Computed values

calcium cadmium oxide CaCdO₂ [P4/mmm] by DFT-PBE (remark: doubtful: it includes the strain energy of another functional's geometry) → energy of formation -2.0 eV/atom
zinc-blende indium(III) antimonide [F4̄3m], +2% biaxial strain parallel to (111), zero out-of-plane strain by PET-OMat-S (machine-learned potential) (remark: without LO-TO splitting) → top optical phonon 155 cm-1; vs measured: unstrained InSb (F-43m): highest zone-centre phonon 184.8 cm⁻¹
lead monoxide (PbO), two-dimensional crystal, -1.2% in-plane uniaxial strain perpendicular to the shortest lattice vector by GLLB-SC → hole mass (harmonic mean over directions) 1.947 m_e
Ta₃AlC₂ MAX phase, +2% biaxial strain parallel to (0001), zero out-of-plane strain by WC → theoretical band gap 0.0 eV
cesium barium lead chloride Cs₂BaPbCl₆ [P4/mmm] by DFT-r2SCAN → theoretical band gap 3.3 eV
magnesium copper zinc oxide Mg₂CuZnO₄ [P4/mmm], with the lattice vectors of Mg₂CdZnO₄ by DFT-r2SCAN → density of states within about 0.2 eV of the Fermi level 0.151 states/eV per atom
As2O3 [P-3m1] by DFT-r2SCAN → theoretical smallest direct gap 1.795 eV; vs measured: As2O3 (monoclinic, P21/c): band gap 4.0 eV
SnCSi₂O₈ [C2], -2.25% biaxial strain parallel to (001), zero out-of-plane strain by DFT-PBEsol (remark: doubtful: it includes the strain energy of another functional's geometry) → energy relative to the unstrained cell -10.21 meV/atom
platinum nickel silicide PtNiSi₂ [Pmc2₁], [001] axis strained uniaxially by -3% by DFT-PBE → volume 14 Å³/atom
WSSe [P3̄m1], [112̄0] axis strained uniaxially by -0.75% by optB88-vdW (remark: without LO-TO splitting) → top optical phonon 414 cm-1; vs measured: WSSe (P3m1): highest zone-centre phonon 422 cm⁻¹ (film, 1 layer, 10 K, Raman)
MoTe2, sheet by DFT-PBE → lowest optical phonon at the zone centre (negative if imaginary) 114.0 cm⁻¹
W5Ge4Si6 [Cm], -2% biaxial strain in the (001) plane by MACE-MPA-0 (machine-learned potential) → energy relative to the unstrained cell 19.18 meV/atom, mean in-plane stress, positive in tension -11.16 GPa
As₃Se₂S [P3̄m1], at p = 5 GPa by DFT (LDA) → volume 19 Å³/atom
coesite (silicon dioxide), -3% equibiaxial strain in (001) by MACE-MPA-0 (machine-learned potential) (remark: without LO-TO splitting) → top optical phonon 1254 cm-1; vs measured: unstrained SiO2 (rutile (stishovite), P42/mnm): highest zone-centre phonon 967 cm⁻¹ (Raman scattering)
cadmium zinc oxide CdZnO₂ [P3m1], [0001] axis strained uniaxially by -2% by DFT-PBEsol → volume 14 Å³/atom
potassium barium fluoride KBaF₃ [Pm3̄m] by GW (G₀W₀@PBE) → theoretical smallest direct gap 7.557 eV
W₂SSe₃ [P3m1], +1.5% equibiaxial strain in (0001) by GW (G₀W₀@PBE) (remark: doubtful) → theoretical band gap 1.2 eV
gallium(II) selenide (GaSe), two-dimensional crystal by DFT-PBEsol → electron affinity 3.8 eV
Sn3Ge3Si4 [Imm2], +3.6% biaxial strain in the (100) plane by GFN1-xTB (tight binding) → volume 26 Å³/atom
platinum palladium selenide PtPdSe₄ [P2₁/c], +2% equibiaxial strain in (001) by rev-vdW-DF2 → longest distance from Se to its first shell of neighbours 2.510 Å, strain normal to the (001) plane -7.096 %
Mg-Ni-Zn compound MgNiZn [Imma], at p = 9 GPa by DFT-PBEsol → longest distance from Ni to its first shell of neighbours 2.835 Å, change in volume -6.857 %
Co-Pt-Ni compound CoPtNi₂ [R3̄m] by DFT-PBEsol → theoretical band gap 0.0 eV
In3Ga2AlP6 [Cm] by DFT-PBE → volume 24 Å³/atom
Au-In compound AuIn₄ [Ccce], +1% equibiaxial strain in (010) by vdW-DF2 (remark: doubtful) → energy relative to the unstrained cell 0.759 meV/atom
Ga3AlAs3Sb [Pmm2] by DFT (LDA) → bulk modulus 69 GPa
titanium nickel silicide TiNiSi [F4̄3m] by DFT-PBE → lowest optical phonon at the zone centre (negative if imaginary) 292.7 cm⁻¹
In5GaBi6 [P-4m2] by DFT-PBEsol (remark: without LO-TO splitting) → top optical phonon 127 cm-1
manganese monosulfide (MnS) [P6₃/mmc] by DFT-PBEsol (remark: doubtful) → density of states within about 0.2 eV of the Fermi level 0.298 states/eV per atom
fluorite-type stannic oxide [Fm3̄m] by DFT-PBEsol → volume 11 Å³/atom; vs measured: SnO2 (P42/mnm): volume 11.91 Å³/atom (diffraction)
W-Nb-Mo-Co compound WNb₂Mo₃Co₇ [R3m] by DFT-PBEsol → net moment 0.1 μB/atom
Sn₂CdSeTe₂ [P3m1] by DFT-PBE → shear modulus (Hill average) 12.94 GPa, Young's modulus (Hill average) 35.45 GPa, elastic constant C11 68.44 GPa, elastic constant C12 28.54 GPa, elastic constant C13 43.07 GPa, elastic constant C33 46.27 GPa
SnSiC2 [P3m1] by DFT-PBEsol → bulk modulus 169 GPa